Compound, Symmetry, System, Method, Remark, Result, experiment
rhombohedral Al4As7B3, R3m, -, PET-OMAD-S (machine-learned potential), -, bulk elastic modulus 83 GPa, -
Ru2PO5, I41/amd, -, r2SCAN meta-GGA, -, calculated bandgap 0.00 eV, -
monoclinic C22H18B2, P21/c, P = 8 GPa, rVV10, doubtful, orientationally averaged effective hole mass (harmonic average) 2.070 m₀, -
orthorhombic GeHf, Pnma, -, GGA-PBEsol, -, density 11.71 g/cc; avg. NN distance r_NN 2.665 Å; lattice parameter a 6.899 Å; b-axis length 3.900 Å; c-axis length 5.296 Å; average Ge-site bond length (9 nearest neighbors) 2.751 Å, "a = 7.066 Å (polycrystal, powder X-ray diffraction, on the paper's own axes)"
rhombohedral hafnium disulfide, R-3m, -, DD-PBE0, -, calculated bandgap 1.66 eV, HfS2 (P-3m1): band gap = 1.96 eV
rhombohedral BiCo3O8, R-3m, P = 20 GPa, DFT-LDA, -, DOS within ~0.4 eV of E_F 0.742 states/eV per atom; spin polarization P close to the Fermi level -57.28 %; largest local spin magnetic moment μ_spin 0.517 μ_B, -
monoclinic N2PbSiZr4, P2/m, with the lattice vectors of Ti4PbSiN2, GGA-PBEsol, -, bulk elastic modulus 325 GPa, -
Na2FeH4, Fmmm, spins 120° spiral, SOGGA, doubtful: it includes the strain energy of another functional's geometry, ΔE vs. the FM-start solution 70.68 meV per Fe atom, -